Computed values

trigonal MgZnO2 (P3m1) was studied in vdW-DF-cx, where its reciprocal of the direction-averaged inverse hole effective mass equals 1.243 m0.

monoclinic SnWO5 (Cc) was studied in r2SCAN meta-GGA (remark: doubtful), where its reciprocal of the direction-averaged inverse hole effective mass equals 7.816 m0.

orthorhombic KFeHf2O6 (Amm2) was studied in LAK (remark: not the ground state), where its reciprocal of the direction-averaged inverse hole effective mass equals 1.802 m0 and its maximum spin magnetic moment on a single atom equals 4.061 Bohr magnetons.

Within GGA-PBE, trigonal Ca2AsF (P-3m1) (remark: doubtful: the gap is so narrow that the bands may be inverted) is found to have a reciprocal of the direction-averaged inverse hole effective mass of 0.255 m0.

Within GGA-PBE, monoclinic nickel tungstate ((001) in-plane biaxial strain of +0.75%) is found to have a reciprocal of the direction-averaged inverse hole effective mass of 2.482 m0, a maximum spin magnetic moment on a single atom of 1.561 Bohr magnetons, an E_strain of 0.801 meV/atom and a mean in-plane stress (negative in compression) of 1.890 GPa. Experimentally, unstrained NiWO4 (P2/c) has an ordered moment of 2.25 μB (single crystal, for Ni, single-crystal neutron diffraction).

GaCdInO4 (R3m) (at 7.5 GPa) was studied in PBE+D3(BJ) (remark: doubtful), where its reciprocal of the direction-averaged inverse hole effective mass equals 1.159 m0.

WSe3 (P4/ncc) was studied in RPBE, where its reciprocal of the direction-averaged inverse hole effective mass equals 1.617 m0.

Within PBE+D3(BJ), HfSSe (C2/m) (+1.5% shear strain between [010] and [001]) is found to have a reciprocal of the direction-averaged inverse hole effective mass of 0.269 m0, an E_strain of 0.862 meV/atom and a shear stress τ of 0.800 GPa.

In4Ga3AlN8 (P-4) (+2% biaxial strain in the (001) plane) was studied in GGA-PBEsol, where its reciprocal of the direction-averaged inverse hole effective mass equals 0.204 m0, its E_strain equals 5.620 meV/atom and its mean in-plane stress (negative in compression) equals 3.403 GPa.

BaCaTi2O6 (Pm) was studied in RPBE, where its reciprocal of the direction-averaged inverse hole effective mass equals 1.213 m0.

Within WC, monoclinic Sc5InN6 (P2/m) ((001) in-plane biaxial strain of +1.6%) is found to have a reciprocal of the direction-averaged inverse hole effective mass of 0.416 m0.

orthorhombic perovskite BTO ((001) in-plane biaxial strain of +2.4%) was studied in DFT-LDA, where its reciprocal of the direction-averaged inverse hole effective mass equals 1.216 m0.

tetragonal zirconium dioxide ((110) in-plane biaxial strain of -3.6%) was studied in mBJ (remark: doubtful), where its reciprocal of the direction-averaged inverse hole effective mass equals 1.281 m0.

Within DFT-LDA, tetragonal perovskite SZO is found to have a reciprocal of the direction-averaged inverse hole effective mass of 2.283 m0.

Within r2SCAN meta-GGA, orthorhombic Cu3VSe2S2 (Cmm2) is found to have a reciprocal of the direction-averaged inverse hole effective mass of 0.632 m0.

Within DFT-LDA, ilmenite CdSnO3 (R-3) (-1.5% uniaxial strain along [0001]) (remark: doubtful) is found to have a reciprocal of the direction-averaged inverse hole effective mass of 2.545 m0.

Within GGA-PBEsol, Cr2O3 (R-3c) (+1% biaxial strain in the (10-10) plane) (remark: doubtful) is found to have a reciprocal of the direction-averaged inverse hole effective mass of 2.404 m0.

trigonal SnSi3O8 (P3) (pressurized to 1.5 GPa) was studied in LAK, where its reciprocal of the direction-averaged inverse hole effective mass equals 2.339 m0.

Within GGA-PBE, orthorhombic Pb4Sn2Ta2O13 (Imm2) is found to have a reciprocal of the direction-averaged inverse hole effective mass of 1.329 m0.

Within PBEsol+SOC, Li3VTe3S (R3m) is found to have a reciprocal of the direction-averaged inverse hole effective mass of 0.795 m0.

Within PBE+D3(BJ), trigonal Ga6Al2TeSe7 (P3m1) ((10-10) in-plane biaxial strain of -0.5%) is found to have a reciprocal of the direction-averaged inverse hole effective mass of 0.274 m0, an E_strain of 0.359 meV/atom and a mean in-plane stress (negative in compression) of -0.350 GPa.

rhombohedral SrCaO2 (R-3m) (ε_[0001] = +2.4%, uniaxial) was studied in GGA-PBE, where its reciprocal of the direction-averaged inverse hole effective mass equals 0.877 m0, its E_strain equals 4.533 meV/atom and its uniaxial stress (tension positive) equals 3.882 GPa.

rhombohedral Na3Li2F5 (R-3m) (ε_[0001] = +1.5%, uniaxial) was studied in GGA-PBEsol (remark: doubtful), where its reciprocal of the direction-averaged inverse hole effective mass equals 2.683 m0.

GeSi3O8 (C2) (-1.6% uniaxial strain along [100]) was studied in GGA-PBEsol, where its reciprocal of the direction-averaged inverse hole effective mass equals 2.422 m0.

rhombohedral Mg5ZnSe6 (R3) was studied in GGA-PBE, where its reciprocal of the direction-averaged inverse hole effective mass equals 0.498 m0.

K2NiF4-type dicalcium silicate (+2% biaxial strain in (110), no Poisson relaxation) was studied in DFT-LDA (remark: doubtful), where its reciprocal of the direction-averaged inverse hole effective mass equals 1.085 m0.

Within DFT-LDA, tetragonal CsLiPb2Cl6 (P4/mmm) (pressurized to 4.5 GPa) is found to have a reciprocal of the direction-averaged inverse hole effective mass of 0.557 m0.

orthorhombic Sr2ZrTiO6 (Amm2) was studied in DFT-LDA (remark: doubtful), where its reciprocal of the direction-averaged inverse hole effective mass equals 1.380 m0.

vacancy-ordered double perovskite rubidium hexachlorotellurate was studied in AM05, where its reciprocal of the direction-averaged inverse hole effective mass equals 2.261 m0.

Within GLLB-SC, tetragonal aluminium phosphate (I-4) (ε_[110] = +2.4%, uniaxial) is found to have a reciprocal of the direction-averaged inverse hole effective mass of 4.189 m0.

Sc2GeSiO7 (Cm) was studied in GGA-PBE (remark: doubtful), where its reciprocal of the direction-averaged inverse hole effective mass equals 3.059 m0.

Within GGA-PBEsol, a two-dimensional crystal of molybdenum ditelluride (uniaxial strain of +0.8% in the sheet plane, transverse to the shortest primitive vector) is found to have a reciprocal of the direction-averaged inverse hole effective mass of 0.680 m0, an E_strain of 0.550 meV/atom and a 2D uniaxial stress σ (positive in tension) of 0.684 N/m.